Calculated properties

crystal & symmetry & case & theory & remark & result & observed \\
\hline
ScAl₂ & Cmmm, no. 65 & neutral native Al interstitial, 72-atom cell, Al-rich & r²SCAN & - & E_f 2.7 eV & - \\
2H-Si & - & W at a substitutional site, 1 in 36 & r2SCANh & - & calculated largest spacing between adjacent energy levels near the Fermi level 1.107 eV; calculated gap between the highest occupied and lowest unoccupied levels 1.107 eV; net magnetic moment of the simulation cell (spin only) 2 Bohr magnetons; maximum spin magnetic moment on a single atom 1.329 Bohr magnetons & undoped Si (4-layer polytype, P63/mmc): band gap = 1.2 eV (optical transmission) \\
C54-TiSi₂ & - & Sn substituting for Ti, 1 in 12 & LDA & doubtful: it includes the strain energy of another functional's geometry & ΔE_sub 4.8 eV & - \\
Mg₅RhCu₄ & P4/mmm, no. 123 & neutral Cu vacancy (14-fold site), 40-atom cell & r²SCAN & - & mean radial displacement of the defect's first coordination shell (positive outward) -0.005 Å; largest displacement magnitude among host-lattice atoms 0.076 Å & - \\
La₄Zn₂O (0 0 1) & I4/mmm, no. 139 & 21.8 Å film & r²SCAN & - & vacuum work function 2.1 eV & - \\
CoPt2Pd & P4/mmm & (110) surface, 3.8 Å film & r²SCAN & - & vacuum work function 5.3 eV & - \\
HfTiGe₂O₈ & Imm2, no. 44 & neutral H interstitial, 24-atom cell & LDA & - & calculated largest spacing between adjacent energy levels near the Fermi level 2.136 eV; calculated gap between the highest occupied and lowest unoccupied levels 0.000 eV & - \\
TiAl6 & C2/m & (100) surface, 9.5 Å film & HSEsol & - & vacuum work function 4.0 eV & - \\
Ba₂AgZn₃Sb₄ & C222, no. 21 & Ge substituting for Sb (site 1 of 3), 1 in 12 & r²SCAN & - & cell length a 7.035 Å; unit cell dimension b 7.078 Å; lattice parameter c 10.56 Å; avg. dopant–NN distance (4 neighbors) 2.601 Å; per-atom volume change ΔV/V_0 -1.456 % & - \\
Cd5ZnSe4Te2 & Cm & neutral Se vacancy (site 1 of 4), 36-atom cell & HSE & - & calculated largest spacing between adjacent energy levels near the Fermi level 1.777 eV; calculated gap between the highest occupied and lowest unoccupied levels 1.777 eV & - \\
YSc₂Sb₃ (1 0 0) & I4/mmm, no. 139 & 4.2 Å film & HSE & - & calculated bandgap energy 1.1 eV & - \\
Nb₂MoSi₂ & P4/mbm, no. 127 & - & GGA-PBEsol & - & E_f -0.6 eV per atom & - \\
Zr₇TiCo₄ & C2/m, no. 12 & close pair & r²SCAN & - & shortest Ti–Ti distance 2.937 Å & - \\
Y2IrNiB2N2 & P-4m2 & neutral Ir vacancy, 32-atom cell & r²SCAN & - & DOS within ~0.4 eV of E_F 0.291 states/eV per atom & - \\
Cu₆ZnO₈ & I4/mmm, no. 139 & F substituting for O, 1 in 16 & WC & - & DOS within ~0.4 eV of E_F 0.473 states/eV per atom & - \\
Mg₁₅Sb & P6̄m2, no. 187 & Ag substituting for Mg (site 2 of 5), 1 in 45 & LAK & - & DOS within ~0.4 eV of E_F 0.348 states/eV per atom & - \\